KSb in P2₁/c was studied in HSE06 hybrid DFT, where its theoretical VBM–CBM gap equals 1.20 eV. As measured, it has a band gap of 0.9 eV.

Within optB86b-vdW, hcp Zn is found to have a modulus of elasticity in shear (isotropic) of 40.5 GPa, a polycrystalline Young's modulus E of 102 GPa, an effective isotropic Poisson ratio of 0.260, a C11 of 189 GPa, a C12 of 52.7 GPa and a C13 of 49.1 GPa. When Zn (P63/mmc) is measured, the shear modulus is 41.9 GPa (hexagonal), the Young's modulus is 100 GPa (298 K), the Poisson's ratio is 0.25 (polycrystal, 295 K), the C11 is 163.68 GPa (hcp, single crystal, 295 K, adiabatic), the C12 is 34.2 GPa (single crystal, 298 K, adiabatic) and the C13 is 50.1 GPa (hcp).

Within rVV10, antifluorite K₂Se is found to have a V/N of 37.6 Å^3/atom. In experiments on it, the volume is 37.69 Å³/atom (diffraction).

melonite (NiTe₂) was studied in r2SCANh, where its V/N equals 23.2 Å^3/atom. As measured, NiTe2 (P-3m1) has a volume of 22.94 Å³/atom (diffraction).

Ag₂MoI₄O₁₄ in C2/c was studied in DFT (PBEsol), where its V/N equals 14.1 Å^3/atom. As measured, it has a volume of 14.80 Å³/atom (293 K, diffraction).

rock-salt CoO in Fm3̄m was studied in vdW-DF-cx (remark: the mean of the levels into which its lower symmetry splits it), where its zone-center TO phonon frequency equals 369 1/cm. In experiments on it, the zone-centre TO phonon is 347 cm⁻¹ (rock-salt, neutron scattering).

AgBiP₂S₆ in P1̄ was studied in MS2 (remark: it relaxed far from the starting structure), where its V/N equals 23.2 Å^3/atom. When it is measured, the volume is 21.67 Å³/atom (293 K, diffraction).

alpha-Mg₂SiO₄ was studied in rVV10, where its theoretical smallest valence-to-conduction band separation at the same k-point equals 4.50 eV. Experimentally, it has a band gap of 8.4 eV (forsterite, single crystal).